Computed values

PBEsol run on PbSnHf2O6 (P4/mmm) finished: elastic constant C33 = 347.9 GPa, elastic constant C44 = 64.84 GPa, Poisson's ratio (Hill average) = 0.290, longitudinal speed of sound in a polycrystal = 5.598 km/s, transverse speed of sound in a polycrystal = 3.043 km/s, elastic Debye temperature = 420.3 K
PET-MAD-S 1.6 (machine-learned potential) run on In8P5Sb3 (Pm) (remark: without LO-TO splitting) finished: highest zone-center phonon frequency = 317 cm⁻¹
TPSS run on MoTeO4 (Cmmm) finished: net magnetic moment = 0.33 μB per atom
PBEsol run on CuPtNiAl3 intermetallic (Amm2) finished: density of states within about 0.2 eV of the Fermi level = 0.213 states/eV per atom
PBE run on Lu2Co17B3 (lutetium cobalt boride) (R-3m) finished: lattice constant a = 8.528 Å, lattice constant c = 12.25 Å
PBE run on HfMn2 intermetallic (P63/mmc) (remark: doubtful: it includes the strain energy of another functional's geometry) finished: formation energy = -0.26 eV per atom [experiment: formation enthalpy = -60.9 kJ/mol (powder, high-temperature direct synthesis calorimetry)]
PBEsol run on NiVTe4 (nickel vanadium telluride) (P21/m) finished: lattice constant a = 6.131 Å, lattice constant b = 3.583 Å, lattice constant c = 13.02 Å, density = 7.215 g/cm³, mean distance to the nearest neighbour = 2.564 Å, β of the conventional cell = 93.74 °
rSCAN run on ScAl3O6 (R3), -1.5% biaxial strain in the (0001) plane, other dimensions held finished: hole mass (harmonic mean over directions) = 2.829 m_e
PBEsol run on ordered Cd0.5Zn0.5S (R3m) finished: density = 4.596 g/cm³, mean distance to the nearest neighbour = 2.370 Å, lattice constant a = 3.938 Å, lattice constant c = 19.52 Å, mean distance from the S site to its 4 nearest neighbours = 2.424 Å
PBEsol run on L11 PtCo (R-3m) finished: net magnetic moment = 1.06 μB per atom [experiment: PtCo (P4/mmm): net moment = 1.2 μB/atom]
rigid-ion Morse (force field) run on Ca2SiO4 (P-3m1) finished: energy relative to the Pnma structure = 75.66 meV/atom
PBE+D4 run on CuAlCl4 (copper aluminum chloride) (P2/m), uniaxial strain ∥ [100]: +1.2% finished: calculated smallest direct gap = 1.597 eV [experiment: unstrained CuAlCl4 (P-42c): optical gap = 4.3 eV (powder, diffuse reflectance edge)]
PBEsol run on LaAu intermetallic (Cmcm), pressure: 0.5 GPa finished: volume = 26.4 Å³ per atom
PET-OMat-S (machine-learned potential) run on HfZrTiN3 (hafnium zirconium titanium nitride) (P3m1), (0001) plane strained biaxially by +1% finished: energy relative to the unstrained cell = 2.890 meV/atom, mean in-plane stress, positive in tension = 4.113 GPa
MACE-MPA-0 (machine-learned potential) run on MgCdZn2O4 (Cm) (remark: without LO-TO splitting) finished: highest zone-center phonon frequency = 508 cm⁻¹
LDA run on K2TaNbO6 (P4/mmm), +3% uniaxial strain along [100] finished: lowest optical phonon at the zone centre (negative if imaginary) = -279.0 cm⁻¹
PBEsol run on hcp La (P63/mmc) finished: density of states within about 0.2 eV of the Fermi level = 1.824 states/eV per atom, mean Fermi velocity = 3.588 10⁵ m/s
PBEsol run on ordered ZnS0.6Se0.2Te0.2 (C2221) finished: volume = 21.4 Å³ per atom
Stillinger-Weber (force field) run on ordered HgS0.5Se0.5 (P-4m2), +1% axial strain along [001] at fixed cross-section (remark: without LO-TO splitting) finished: highest zone-center phonon frequency = 335 cm⁻¹
PBE run on ordered Ge0.75Si0.25O2 (Cmmm), (100) plane strained biaxially by +1.5% finished: longest distance from O to its first shell of neighbours = 1.986 Å, strain normal to the (100) plane = -0.478 %
MACE-MPA-0 (machine-learned potential) run on ZrZn4P2Sb2 (P4/mmm) (remark: without LO-TO splitting) finished: highest zone-center phonon frequency = 326 cm⁻¹
GLLB-SC run on CuPt-type In0.5Ga0.5P, biaxially strained by -3.6% in the (10-10) plane, cell otherwise fixed finished: calculated smallest direct gap = 1.429 eV [experiment: unstrained In0.5Ga0.5P (CuPt-ordered, R3m): band gap = 1.85 eV (298 K, ordered alloy, smallest gap observed)]
PET-MAD-S 1.6 (machine-learned potential) run on Al5Ga2P2As5 (R3m), uniaxial strain ∥ [1-100]: -4.5% finished: volume = 21.7 Å³ per atom
LDA run on Sn3ZnO4 (tin zinc oxide) (Pm-3m) finished: density of states within about 0.2 eV of the Fermi level = 0.216 states/eV per atom
MACE-MPA-0 (machine-learned potential) run on Cu4PdNiSn2 intermetallic (Pmm2) (remark: without LO-TO splitting) finished: highest zone-center phonon frequency = 199 cm⁻¹
LDA run on Sn5C3 (tin carbide) (P-43m) finished: lowest optical phonon at the zone centre (negative if imaginary) = 86.20 cm⁻¹
PET-MAD-S 1.6 (machine-learned potential) run on TaVO5 (tantalum vanadium oxide) (Cmcm), pressure: 6 GPa finished: volume = 14.6 Å³ per atom [experiment: TaVO5 (Pnma) at ambient pressure: volume = 16.19 Å³/atom (diffraction)]
PBE run on CoPtSi2 (P4mm) (remark: doubtful) finished: density of states within about 0.2 eV of the Fermi level = 0.499 states/eV per atom
LDA (VWN) run on HfV intermetallic (P-6m2) finished: net magnetic moment = 0.50 μB per atom
PBE run on TaTiN2 (tantalum titanium nitride) (P-6), (0001) plane strained biaxially by -1.5% finished: density of states within about 0.4 eV of the Fermi level = 0.336 states/eV per atom
r2SCAN run on CoCuAl intermetallic (Pmmm) finished: density of states within about 0.2 eV of the Fermi level = 0.484 states/eV per atom, spin polarisation near the Fermi level = -42.01 %, largest spin moment on one atom = 1.929 μB
PBEsol run on CdZnSnO4 (cadmium zinc tin oxide) (Pmma), uniaxial strain ∥ [001]: +1.5% (remark: doubtful) finished: hole mass (harmonic mean over directions) = 2.886 m_e